luzonite Al0.25Ga0.75As was studied in DFT-PBEsol, where its density equals 4.889 g/cc, its mean distance to the closest neighbouring atom equals 2.454 angstrom, its cell length a equals 5.667 angstrom, its mean nearest-neighbour (NN) distance of gallium for a coordination number of 4 equals 2.454 angstrom and its mean nearest-neighbour (NN) distance of aluminum for a coordination number of 4 equals 2.454 angstrom. Ti2CN (R3m) was studied in DFT-PBEsol, where its density equals 4.130 g/cc, its mean distance to the closest neighbouring atom equals 1.986 angstrom, its cell length a equals 3.265 angstrom, its unit cell dimension c equals 15.91 angstrom and its average of the 4 shortest interatomic distances from the Ti site equals 1.996 angstrom. InB3N4 (P-43m) was studied in DFT-PBEsol, where its density equals 5.284 g/cc, its mean distance to the closest neighbouring atom equals 1.705 angstrom, its cell length a equals 3.998 angstrom, its mean nearest-neighbour (NN) distance of boron for a coordination number of 4 equals 1.667 angstrom and its mean nearest-neighbour (NN) distance of indium for a coordination number of 4 equals 1.966 angstrom. chalcopyrite GaAlAs2 (I-42d) was studied in DFT-PBEsol, where its density equals 4.483 g/cc, its mean distance to the closest neighbouring atom equals 2.456 angstrom, its cell length a equals 5.673 angstrom, its unit cell dimension c equals 11.35 angstrom and its average of the 4 shortest interatomic distances from the As site equals 2.457 angstrom. Within DFT-PBEsol, rock-salt ScP (Fm-3m, no. 225) is found to have a density of 3.486 g/cc, a mean distance to the closest neighbouring atom of 2.625 angstrom, a cell length a of 5.250 angstrom and an average of the 6 shortest interatomic distances from the P site of 2.625 angstrom. As measured, ScP (Fm-3m) has a density of 3.365 g/cm³ (NaCl type, powder, x-ray density) and a = 5.312 Å (NaCl type). rock-salt BaSe ((001) biaxial strain, ε = +0.5%) was studied in DFT-PBEsol, where its density equals 5.051 g/cc, its mean distance to the closest neighbouring atom equals 3.274 angstrom, its shortest Se–neighbor distance in the first coordination shell equals 3.274 angstrom, its distance from selenium to the furthest atom in its first coordination sphere equals 3.295 angstrom and its strain along the (001) plane normal equals -0.146 %. Experiment gives unstrained BaSe (cubic, Fm-3m) a density of 5.02 g/cm³ (298 K). B2 ScCd (Pm-3m) was studied in DFT-PBEsol, where its density equals 6.171 g/cc, its mean distance to the closest neighbouring atom equals 3.019 angstrom, its cell length a equals 3.486 angstrom and its average of the 8 shortest interatomic distances from the Cd site equals 3.019 angstrom. Measurements on it find a = 3.513 Å (CsCl type, 298 K). Within DFT-PBEsol, rock-salt MgO (-1.6% uniaxial deformation along [001]) is found to have a density of 3.619 g/cc, a mean distance to the closest neighbouring atom of 2.071 angstrom, a shortest O–neighbor distance in the first coordination shell of 2.071 angstrom, a distance from oxygen to the furthest atom in its first coordination sphere of 2.113 angstrom and an avg. transverse strain ε_T of 0.389 %. Measurements on unstrained MgO (Fm-3m) find a density of 3.58 g/cm³ (Irtran 5). Within DFT-PBEsol, cuprite Cu2O (+1.5% uniaxial deformation along [001]) is found to have a density of 6.265 g/cc, a mean distance to the closest neighbouring atom of 1.833 angstrom, a shortest O–neighbor distance in the first coordination shell of 1.833 angstrom, a distance from oxygen to the furthest atom in its first coordination sphere of 1.833 angstrom and an avg. transverse strain ε_T of -0.705 %. As measured, unstrained Cu2O (Pn-3m) has a density of 6.1 g/cm³. Within DFT (r2SCAN), famatinite-type In0.25Ga0.75N is found to have a density of 6.370 g/cc, a mean distance to the closest neighbouring atom of 1.979 angstrom, a cell length a of 4.636 angstrom, a unit cell dimension c of 9.217 angstrom and an average of the 4 shortest interatomic distances from the N site of 2.007 angstrom. Sr3SnTe4 (Pm-3m, no. 221) was studied in DFT-PBEsol, where its density equals 5.268 g/cc, its mean distance to the closest neighbouring atom equals 3.276 angstrom, its cell length a equals 6.551 angstrom, its mean nearest-neighbour (NN) distance of tin for a coordination number of 6 equals 3.276 angstrom and its mean nearest-neighbour (NN) distance of strontium for a coordination number of 6 equals 3.276 angstrom. Within DFT-PBEsol, NbAs (I41md, no. 109) is found to have a density of 8.119 g/cc, a mean distance to the closest neighbouring atom of 2.604 angstrom, a cell length a of 3.440 angstrom, a unit cell dimension c of 11.60 angstrom and an average of the 6 shortest interatomic distances from the As site of 2.608 angstrom. Experiment gives it a density of 7.93 g/cm³ (tetragonal) and a = 3.452, c = 11.68 Å (NbAs type). Within DFT-PBEsol, TiCuAl2 (P-6m2, no. 187) is found to have a density of 4.680 g/cc, a mean distance to the closest neighbouring atom of 2.629 angstrom, a cell length a of 2.815 angstrom, a unit cell dimension c of 8.553 angstrom and an average of the 12 shortest interatomic distances from the Cu site of 2.693 angstrom. Within DFT-PBEsol, B2 LiHg is found to have a density of 9.957 g/cc, a mean distance to the closest neighbouring atom of 2.822 angstrom, a cell length a of 3.259 angstrom and an average of the 8 shortest interatomic distances from the Hg site of 2.822 angstrom. Experiment gives LiHg (Pm-3m) a = 3.3 Å (cP2). lonsdaleite (C) (P63/mmc) was studied in DFT-PBEsol, where its density equals 3.537 g/cc, its mean distance to the closest neighbouring atom equals 1.536 angstrom, its cell length a equals 2.501 angstrom, its unit cell dimension c equals 4.164 angstrom and its average of the 4 shortest interatomic distances from the C site equals 1.542 angstrom. In experiments on C (P63/mmc), a = 2.49, c = 4.144 Å (diffraction). In experiments on C (phase not stated), the density is 3.5 g/cm³ (293 K, higher of two allotrope values). Within DFT-PBEsol, ordered Sc0.75In0.25N (I4/mmm, no. 139) is found to have a density of 5.489 g/cc, a mean distance to the closest neighbouring atom of 2.230 angstrom, a cell length a of 4.516 angstrom, a unit cell dimension c of 9.069 angstrom and an average of the 6 shortest interatomic distances from the In site of 2.290 angstrom. Within DFT-PBEsol, TiAl (P4/mmm) (3 + 3 superlattice) is found to have a density of 3.799 g/cc, a mean distance to the closest neighbouring atom of 2.803 angstrom, a cell length a of 2.803 angstrom, a unit cell dimension c of 12.49 angstrom, a mean nearest-neighbour (NN) distance of aluminum for a coordination number of 12 of 2.858 angstrom and a mean nearest-neighbour (NN) distance of titanium for a coordination number of 12 of 2.843 angstrom. Experimentally, TiAl (γ, L1_0, P4/mmm) has a density of 3.837 g/cm³. Within DFT-PBEsol, Ti2AlB6 (R-3m, no. 166) is found to have a density of 4.132 g/cc, a mean distance to the closest neighbouring atom of 1.937 angstrom, a cell length a of 5.193 angstrom, a unit cell dimension c of 9.683 angstrom, a mean nearest-neighbour (NN) distance of titanium for a coordination number of 12 of 2.367 angstrom and a mean nearest-neighbour (NN) distance of aluminum for a coordination number of 12 of 2.366 angstrom. RbInTe2 (I4/mcm, no. 140) was studied in DFT-PBEsol, where its density equals 5.350 g/cc, its mean distance to the closest neighbouring atom equals 3.039 angstrom, its cell length a equals 8.770 angstrom, its unit cell dimension c equals 7.353 angstrom and its average of the 10 shortest interatomic distances from the Rb site equals 3.718 angstrom. Within DFT-PBEsol, ordered CdTe0.75Se0.25 (Cm, no. 8) is found to have a density of 5.789 g/cc, a mean distance to the closest neighbouring atom of 2.728 angstrom, a cell length a of 16.73 angstrom, a cell length b of 4.522 angstrom, a unit cell dimension c of 7.812 angstrom and a β (conventional cell) of 117.8 degrees. Within DFT-PBEsol, SrMg2As2 (P-3m1, no. 164) is found to have a density of 3.860 g/cc, a mean distance to the closest neighbouring atom of 2.770 angstrom, a cell length a of 4.400 angstrom, a unit cell dimension c of 7.340 angstrom and an average of the 4 shortest interatomic distances from the Mg site of 2.681 angstrom. Within DFT-PBEsol, full-Heusler HfNi2Sn (Fm-3m, no. 225) is found to have a density of 11.59 g/cc, a mean distance to the closest neighbouring atom of 2.682 angstrom, a cell length a of 6.193 angstrom and an average of the 8 shortest interatomic distances from the Hf site of 2.682 angstrom. Experiment gives it a density of 11.35 g/cm³ (AlCu2Mn type, powder, X-ray density) and a = 6.237 Å (AlCu2Mn type, powder). YTaSe4 (P2/c, no. 13) was studied in DFT-PBEsol, where its density equals 6.689 g/cc, its mean distance to the closest neighbouring atom equals 2.566 angstrom, its cell length a equals 6.478 angstrom, its cell length b equals 6.868 angstrom, its unit cell dimension c equals 6.747 angstrom and its β (conventional cell) equals 104.3 degrees. Within DFT-PBEsol, VO (Pm-3m, no. 221) is found to have a density of 5.720 g/cc, a mean distance to the closest neighbouring atom of 1.939 angstrom, a cell length a of 3.878 angstrom and an average of the 4 shortest interatomic distances from the V site of 1.939 angstrom. As measured, VO (rock-salt, Fm-3m) has a density of 5.55 g/cm³ (298 K, highly defective lattice with vacancies, pyknometry). TaNbP2 (P4/mmm) was studied in DFT (r2SCAN), where its density equals 8.638 g/cc, its mean distance to the closest neighbouring atom equals 2.526 angstrom, its cell length a equals 3.575 angstrom, its unit cell dimension c equals 5.052 angstrom and its average of the 6 shortest interatomic distances from the P site equals 2.527 angstrom. ScAl2Rh (P4/mmm, no. 123) was studied in DFT-PBEsol, where its density equals 5.304 g/cc, its mean distance to the closest neighbouring atom equals 2.751 angstrom, its mean nearest-neighbour (NN) distance of rhodium for a coordination number of 12 equals 2.819 angstrom and its mean nearest-neighbour (NN) distance of aluminum for a coordination number of 12 equals 2.819 angstrom. Within DFT (r2SCAN), cubic Nb3Sn ((001) biaxial strain, ε = +1%) is found to have a density of 8.780 g/cc, a mean distance to the closest neighbouring atom of 2.695 angstrom, a shortest Sn–neighbor distance in the first coordination shell of 2.959 angstrom, a distance from tin to the furthest atom in its first coordination sphere of 2.982 angstrom and a strain along the (001) plane normal of -1.286 %. As measured, unstrained Nb3Sn (Cr3Si type, Pm-3n) has a density of 8.95 g/cm³. ScAg2Ga (Fm-3m) was studied in DFT-PBEsol, where its density equals 8.012 g/cc, its mean distance to the closest neighbouring atom equals 2.812 angstrom, its cell length a equals 6.494 angstrom and its average of the 8 shortest interatomic distances from the Ga site equals 2.812 angstrom. Within DFT-PBEsol, Hf2TiCN2 (P3m1, no. 156) is found to have a density of 11.18 g/cc, a mean distance to the closest neighbouring atom of 2.201 angstrom, a cell length a of 3.158 angstrom, a unit cell dimension c of 7.649 angstrom and an average of the 6 shortest interatomic distances from the Ti site of 2.192 angstrom. YBi2O4I (P4/mmm, no. 123) was studied in DFT-PBEsol, where its density equals 8.042 g/cc, its mean distance to the closest neighbouring atom equals 2.424 angstrom, its cell length a equals 3.897 angstrom, its unit cell dimension c equals 9.488 angstrom and its average of the 20 shortest interatomic distances from the I site equals 3.773 angstrom. In the lab, it shows a = 3.898, c = 9.552 Å (diffraction). ordered Hf0.5Zr0.5C (P4/mmm, no. 123) (superlattice period 1 + 1) was studied in DFT-PBEsol, where its density equals 9.778 g/cc, its mean distance to the closest neighbouring atom equals 2.319 angstrom, its cell length a equals 3.279 angstrom, its unit cell dimension c equals 4.638 angstrom, its mean nearest-neighbour (NN) distance of zirconium for a coordination number of 6 equals 2.319 angstrom and its mean nearest-neighbour (NN) distance of hafnium for a coordination number of 6 equals 2.319 angstrom. Within DFT-PBEsol, ordered Cs0.25Rb0.75Br (Pm-3m, no. 221) is found to have a density of 3.513 g/cc, a mean distance to the closest neighbouring atom of 3.473 angstrom, a cell length a of 6.946 angstrom, a mean nearest-neighbour (NN) distance of rubidium for a coordination number of 6 of 3.473 angstrom and a mean nearest-neighbour (NN) distance of cesium for a coordination number of 6 of 3.473 angstrom.